Q: What does PBE linear response, mean field give for tetragonal AlB$_{2}$Fe$_{2}$ (space group No. 127) (transition: Curie)?
A: The mean-field Curie temperature from linear-response theory is 827 K.

Q: What does r²SCAN+rVV10 give for Hf2TaO6Br (space group Cmcm)?
A: The volume per atom is 15.4 Å^3/atom.

Q: What does r²SCAN+rVV10 give for CdZnCl4 (space group Cmcm)?
A: The crystal density is 3.70 g/cc, the energy relative to competing phases is 24 meV per atom and the cohesive energy is 2.78 eV per atom.

Task: estimate the a learned potential, harmonic, on a structure that the potential relaxed and DFT didn't result for orthorhombic Nd(OH)$_{3}$·2H$_{2}$O (space group No. 62).
Answer: MLIP-predicted lowest ω$_{opt}$(Γ) (< 0 if imaginary) 7 1/cm, maximum phonon frequency at Γ from a machine-learned interatomic potential (no NAC) 3812 1/cm, lowest cell-doubling zone-boundary phonon frequency (MLIP, imaginary modes shown as negative) 5 1/cm, largest imaginary phonon frequency from a machine-learning potential (given as negative, 0 if none) 0 1/cm, maximum phonon frequency (machine-learning potential) 3812 1/cm and average phonon frequency from a machine-learning interatomic potential 1054 1/cm

Q: What does r²SCANh give for tetragonal HfO$_{6}$Sr$_{2}$Ti (space group No. 87)?
A: The heat of formation is -3.56 eV per atom.

Q: What does DFT (r2SCAN) give for tetragonal Bi$_{2}$HfO$_{4}$Te (space group No. 123)?
A: The theoretical smallest direct gap is 1.11 eV.

Task: estimate the DFT (r2SCAN) result for orthorhombic N$_{2}$TaU (space group No. 62).
Answer: max. atomic moment 1.42 μB, magnetization 0.00 T, absolute DOS spin polarization at E$_{F}$ 0.0 % and ferromagnetic stabilization energy relative to the lowest competing magnetic order -5 meV per magnetic atom

Task: estimate the DFT (r2SCAN) result for monoclinic I$_{6}$K$_{2}$Os (space group No. 14).
Answer: max. atomic moment 1.35 μB, magnetization 0.07 T and ferromagnetic stabilization energy relative to the lowest competing magnetic order 0.0 meV per magnetic atom

Task: estimate the DFT-PBEsol result for Sr2Ta2O7 (space group Cmc21).
Answer: theoretical energy gap 2.97 eV
Measurements on Sr2Ta2O7 (Cmcm) find a band gap of 4.6 eV.

Q: What does DFT-PBE give for Fe2VSn (space group I4/mmm)?
A: The crystal density is 8.59 g/cc, the energy relative to competing phases is 75 meV per atom, the cohesive energy is 4.63 eV per atom and the density of states at the Fermi level is 0.51 per eV per atom.

Task: estimate the DFT-PBE result for monoclinic B$_{3}$CCo$_{4}$Y (space group No. 11).
Answer: magnetization M 0.00 μ_B/atom

Task: estimate the DFT (r2SCAN) result for tetragonal BeGdSi (space group No. 109).
Answer: max. atomic moment 7.19 μB, magnetization 1.65 T, absolute DOS spin polarization at E$_{F}$ 45 % and ferromagnetic stabilization energy relative to the lowest competing magnetic order 4.5 meV per magnetic atom

Task: estimate the r²SCAN+D4 result for LaSb3Se6 (space group Pmc21).
Answer: magnetization M 0.00 μ_B/atom

Task: estimate the DFT (r2SCAN) result for NaLaO2 (space group I41/amd).
Answer: r2SCAN high-frequency relative permittivity 3.65

Q: What does DFT-PBE give for LaOsAs (space group P4/nmm) (no spin)?
A: The volume per atom is 22.3 Å^3/atom.

Q: What does r²SCAN+rVV10 give for Cs3Sc3Mo2S10 (space group C2/m)?
A: The volume per atom is 25.3 Å^3/atom.